antiperovskite La3InN (Pm-3m, cubic); PBEsol; total EPC strength λ 0.367; electronic mean free path at T = 300 K 6.166 nm
rock-salt InP; r2SCAN; total EPC strength λ 1.364; electronic mean free path at T = 300 K 2.470 nm
Mo3Cu (Pm-3m, cubic); PBEsol; total EPC strength λ 0.470; electronic mean free path at T = 300 K 7.423 nm
fcc Pd, pressure: 8 GPa; PBEsol; total EPC strength λ 0.322; electronic mean free path at T = 300 K 8.414 nm
rock-salt ZrN (Fm-3m), +1.5% uniaxial strain along [110], other dimensions held; PBEsol; total EPC strength λ 0.717; electronic mean free path at T = 300 K 5.716 nm [expt.: unstrained ZrN (Fm-3m): electron–phonon coupling constant 0.627 (by McMillan's formula from the critical temperature)]
L12 ZrIr3 (Pm-3m); PBEsol (remark: doubtful: the k-mesh, or the interpolation on it, may be too coarse); total EPC strength λ 0.394
W2PdB2 (Immm), on the lattice of W2CoB2; PBEsol; total EPC strength λ 0.307; electronic mean free path at T = 300 K 8.564 nm
B2 MgAu; r2SCAN; total EPC strength λ 0.394; electronic mean free path at T = 300 K 15.95 nm
Au (Fm-3m, cubic), pressure: 2 GPa; r2SCAN; total EPC strength λ 0.192; electronic mean free path at T = 300 K 33.24 nm [expt.: Au (Fm-3m) at ambient pressure: electron–phonon coupling constant 0.13 (femtosecond pump-probe reflectivity)]
fcc Ir (Fm-3m), +5.4% shear strain between [001] and [110]; PBEsol; total EPC strength λ 0.440; electronic mean free path at T = 300 K 8.244 nm [expt.: unstrained Ir (Fm-3m): electron–phonon coupling constant 0.34 (by McMillan's formula)]